Calculated properties

At the HSE06@PBE level, Zn₂Mg₂S₃Se in No. 156 shows a calculated minimum direct band gap of 3.029 eV.

According to DFT-PBEsol, LuScF₆ in No. 10 has an E_f of -3.90 eV/atom.

At the PET-OMat-S (machine-learned potential) level, NbV₃Li₃O₈ in No. 12 (ε_biax = -1.5% in the (001) plane) shows a volume per atom of 10.4 Å³ per atom.

At the DFT (LDA) level, Co₃Fe₄Mn in No. 6 (ε_[001] = -0.5%, uniaxial) shows a density of states N(E) averaged over approximately E_F ± 0.2 eV of 1.257 states/eV per atom, a DOS spin polarization near E_F of -3.19 % and a maximum atom-resolved spin moment of 2.409 μ_B.

According to HSE06@PBE, an isolated sheet of ZrHfO₃Te (+2% uniaxial strain along the shortest lattice vector) (remark: doubtful) has an electron affinity of 3.88 eV.

According to PET-MAD-S 1.6 (machine-learned potential), TaSi₂ in No. 139 (remark: without LO-TO splitting) has an ω_max(Γ) of 345 cm-1.

At the DFT-PBE level, MgLi₂SiGe₂ in No. 160 shows an E_f of -0.14 eV/atom.

According to GFN1-xTB (tight binding), AlGa₅PAs₅ in No. 156 has a volume per atom of 23.4 Å³ per atom.

At the DFT-PBE level, Al₄ZnPd in No. 97 (+2.4% (100) biaxial strain, out-of-plane dimension fixed) shows an average nearest-neighbor distance of 2.662 Å, a shortest Pd nearest-neighbour distance of 2.571 Å and a longest Pd bond length in the first coordination shell of 2.717 Å.

According to PBEsol+D3(BJ), Bi₂InAg in No. 71 has a density of states N(E) averaged over approximately E_F ± 0.2 eV of 0.492 states/eV per atom and an average v_F of 8.605 10⁵ m/s.

In the lab, unstrained Se (P3121) shows a volume of 26.10 Å³/atom (diffraction). According to PBE+D3, trigonal Se (ε_biax = -3.6% in the (101̄0) plane) has a volume per atom of 25.2 Å³ per atom.

At the DFT-PBEsol level, HfTaCN in No. 160 shows a D_calc of 14.26 g/cm3, an average nearest-neighbor distance of 2.219 Å, a lattice parameter a of 3.163 Å and an average distance from the Hf site to its 6 nearest neighbors of 2.257 Å.

At the DFT (LDA) level, AlZn in No. 166 (ε_biax = +1% in the (0001) plane) shows a density of states N(E) averaged over approximately E_F ± 0.2 eV of 0.294 states/eV per atom and an average v_F of 14.47 10⁵ m/s.

According to DFT (r2SCAN), an isolated sheet of TaS₂ has a frequency of the lowest Γ-point optical mode (negative values denote imaginary frequencies) of 207.7 cm-1.

Measurements on unstrained Ti2La2O7 (P21) find a density of 5.6 g/cm³. At the DFT (r2SCAN) level, pyrochlore Ti₂La₂O₇ in No. 227 (ε_[110] = +0.5%, uniaxial) shows a D_calc of 5.673 g/cm3, an average nearest-neighbor distance of 2.065 Å, a shortest Ti nearest-neighbour distance of 1.990 Å, a longest Ti bond length in the first coordination shell of 2.001 Å and a mean ε_trans of -0.140 %.

At the LAK level, tetragonal BaO2 in I4/mmm (+1.8% shear strain between [001] and [100]) shows a calculated energy band gap of 2.82 eV.

According to MACE-MPA-0 (machine-learned potential), NiCo in No. 123 (ε_biax = -0.75% in the (001) plane) has a volume per atom of 10.8 Å³ per atom.

At the DFT (LDA) level, Mo₃W₂Al in No. 6 (ε_biax = -1% in the (100) plane) shows a density of states N(E) averaged over approximately E_F ± 0.2 eV of 0.547 states/eV per atom.

At the DFT-PBE level, Si2GeSn in R3m (-1% uniaxial strain along [0001]) shows a volume per atom of 24.7 Å³ per atom.

According to MACE-MPA-0 (machine-learned potential), CuCoGeSi in No. 6 has an E_f of -0.16 eV/atom.

At the DFT-PBE level, an isolated sheet of P shows an ionization energy of 5.05 eV.

According to PBE+D3(BJ), GaInSe₂ in No. 186 has a hole effective mass (harmonic mean over directions) of 0.134 m0, a G_H of 18.53 GPa, a modulus of elasticity (Hill average) of 46.78 GPa, a C11 of 75.91 GPa and a C12 of 21.72 GPa.

In experiments on unstrained VN (Fm-3m), the volume is 8.82 Å³/atom (293 K, diffraction). According to GFN1-xTB (tight binding), VN in P63/mmc (+1.5% biaxial strain in the (0001) plane) has a volume per atom of 8.0 Å³ per atom.

According to DFT-PBEsol, LiCaGaP2 in I-4m2 has an E_f of -0.73 eV/atom.

According to DFT (LDA), Sn4Ge4Te9S3 in P1 (remark: doubtful: the gap is so narrow that the bands may be inverted) has an electron band mass of 0.31 m0.

At the MACE-MPA-0 (machine-learned potential) level, Nb₅O₁₂ in No. 5 (remark: doubtful: it relaxed to a cell whose proportions differ from the given one's by over 8%) shows an E_f of -2.63 eV/atom.

At the PET-MAD-S 1.6 (machine-learned potential) level, Ga₃In₂SbAs₄ in No. 160 shows a C44 of 27.99 GPa, a Hill-averaged Poisson ratio of 0.269, an empirical-model Hv of 4.564 GPa, a longitudinal wave speed c_L in a polycrystal of 4.193 km s⁻¹, a transverse sound velocity v_t of the polycrystalline aggregate of 2.357 km s⁻¹ and a Debye characteristic temperature from elastic data of 262.7 K.

At the DFT-PBE level, RuCaSrO₄ in No. 107 shows a net magnetization of 0.04 μB/atom.

According to EAM (force field), Ni₃FeZr₂ in No. 166 (remark: without LO-TO splitting) has an ω_max(Γ) of 382 cm-1.

According to DFT (r2SCAN), NiSb₃ in No. 204 (ε_biax = -1.5% in the (110) plane) has a density of states N(E) averaged over approximately E_F ± 0.4 eV of 0.496 states/eV per atom, an E(ε) − E(0) of 4.863 meV/atom and an average in-plane stress (tensile positive) of -2.171 GPa.

At the PBE+D3(BJ) level, ZrLaBr₂ in No. 160 (ε_biax = -1% in the (0001) plane) shows a volume per atom of 28.4 Å³ per atom.

As measured, unstrained SnO2 (rutile (cassiterite), P42/mnm) has a highest zone-centre phonon of 773 cm⁻¹ (Raman). At the DFT-PBEsol level, α-PbO2-type SnO2 in Pbcn (+2% biaxial strain in the (010) plane, other dimensions held) (remark: without LO-TO splitting) shows an ω_max(Γ) of 672 cm-1.